| Crystal | Symmetry | System | observed | Functional | Remark | Result |
|---|---|---|---|---|---|---|
| Sn<sub>5</sub>Si<sub>2</sub>Ge<sub>7</sub> | No. 160 | neutral v<sub>Ge</sub> center (site 4 of 7), 42-atom cell | - | HSE06 | - | mean density of states in a window of roughly ±0.4 eV centred on E<sub>F</sub> 0.156 states/eV per atom |
| MgMoPd<sub>6</sub> | No. 123 | - | - | r2SCAN+SOC | - | mean density of states in a window of roughly ±0.4 eV centred on E<sub>F</sub> 0.548 states/eV per atom |
| HfS2 | Fd-3m | - | - | SG4 | - | E<sub>form</sub> -1.55 eV per atom |
| Nb<sub>5</sub>Te<sub>4</sub> | No. 87 | Ga<sub>Nb</sub> center (12-fold site), 1 in 25 | - | r2SCAN+D3(BJ)-ATM | - | mean density of states in a window of roughly ±0.4 eV centred on E<sub>F</sub> 0.434 states/eV per atom |
| ZrSHBr | No. 160 | two-dimensional (2D) nanosheet, 1 layer | - | HSE06+D3(BJ) | doubtful | conduction band minimum below the vacuum level 4.30 eV |
| CsAuI<sub>4</sub>O<sub>12</sub> | No. 5 | neutral v<sub>O</sub> center (site 4 of 6), 36-atom cell | undoped CsAuI4O12 (C2): band gap = 2.6 eV | HSE06 | - | calculated largest gap near E<sub>F</sub> 2.240 eV; calculated energy gap between occupied and unoccupied states 2.240 eV |
| Fe<sub>5</sub>PtPd<sub>4</sub> | No. 123 | Li<sub>Pd</sub> center (site 1 of 2), 25% Li | - | LDA | - | mean density of states in a window of roughly ±0.4 eV centred on E<sub>F</sub> 0.904 states/eV per atom; spin polarization near E<sub>F</sub> -47.12 %; net spin magnetic moment per cell 14.73 μB; maximum local spin moment 2.762 μB |
| VZn7 | Fm-3m | neutral Zn vacancy (next to 12 Zn), 32-atom cell, V-rich | - | r2SCAN | doubtful: the cells may be in different spin or electronic states, so their differences needn't come from the stated change | formation enthalpy -0.15 eV |
| Mg<sub>3</sub>Sn<sub>2</sub>ZnO<sub>6</sub> | No. 6 | Pb<sub>Sn</sub> center (site 1 of 2), 1 in 4 | - | HSE06+D3(BJ) | - | calculated largest gap near E<sub>F</sub> 2.736 eV; calculated energy gap between occupied and unoccupied states 2.736 eV |
| Zr<sub>4</sub>Ta<sub>2</sub>Si<sub>5</sub> | No. 12 | - | - | LDA | - | mean density of states in a window of roughly ±0.4 eV centred on E<sub>F</sub> 0.469 states/eV per atom |
| (101)-oriented Rh<sub>5</sub>Zn surface | No. 123 | 7.8 Å film | - | EV93 | - | work function Φ 3.94 eV |
| (010)-oriented La<sub>8</sub>CuSn<sub>2</sub> surface | No. 2 | 6.4 Å film | - | r2SCAN | - | work function Φ 3.23 eV |
| TiN3Cl3 | P-1 | - | - | RS-DDH | - | calculated largest gap near E<sub>F</sub> 4.499 eV; calculated energy gap between occupied and unoccupied states 4.499 eV |
| Ca2Zn7In | P-4m2 | Ni substituting for Zn (site 3 of 5), 3.57% Ni | - | LDA | - | mean density of states in a window of roughly ±0.4 eV centred on E<sub>F</sub> 0.472 states/eV per atom |
| TiSn<sub>3</sub>S<sub>4</sub>Te<sub>4</sub> | No. 5 | vanadium substitutional on Sn (next to 2 S and 4 Te), 1 in 6 | - | HISS | - | mean density of states in a window of roughly ±0.4 eV centred on E<sub>F</sub> 0.176 states/eV per atom |
| Ti<sub>2</sub>ZrMoSe<sub>8</sub> | No. 12 | two-dimensional (2D) nanosheet, 2 layers | - | HSE06 | - | mean density of states in a window of roughly ±0.2 eV centred on E<sub>F</sub> 0.179 states/eV per atom; spin polarization near E<sub>F</sub> 73.77 %; maximum local spin moment 1.767 μB |
| VSn<sub>2</sub> | No. 140 | - | - | PBEsol | - | calculated band gap 0.00 eV |
| B<sub>3</sub>P<sub>2</sub>As | No. 25 | Ge<sub>B</sub> center (site 2 of 4), 1 in 12 | - | rSCAN | doubtful: it includes the strain energy of another functional's geometry | energy of substitution 2.89 eV |
| Mn<sub>2</sub>Fe<sub>2</sub>Pd<sub>3</sub> | No. 44 | - | - | MACE-MPA-0 (machine-learned potential) | - | volume 13.8 Å^3/atom |
| TiPtSi | No. 186 | neutral Pt<sub>Si</sub> center, 36-atom cell, from the pure elements | - | MACE-MPA-0 (machine-learned potential) | - | formation enthalpy 0.66 eV |
| Ni3Zn4 | P63/m | - | - | SG4 | - | mean density of states in a window of roughly ±0.4 eV centred on E<sub>F</sub> 0.579 states/eV per atom |
| Ca<sub>2</sub>MgCu<sub>2</sub> | No. 164 | neutral H<sub>i</sub> center, 30-atom cell | - | optB88-vdW | - | mean density of states in a window of roughly ±0.4 eV centred on E<sub>F</sub> 0.630 states/eV per atom |
| (10-10)-oriented Nb<sub>2</sub>Co<sub>3</sub>Sn surface | No. 194 | 4.3 Å film | - | PBEsol+SOC | - | mean density of states in a window of roughly ±0.2 eV centred on E<sub>F</sub> 1.631 states/eV per atom; maximum local spin moment 1.001 μB; magnitude of the largest atomic orbital magnetic moment 0.081 μB |
| La5AuSn2 | Pbam | (100) surface, 12.1 Å film | - | HSE06 | - | work function Φ 2.37 eV |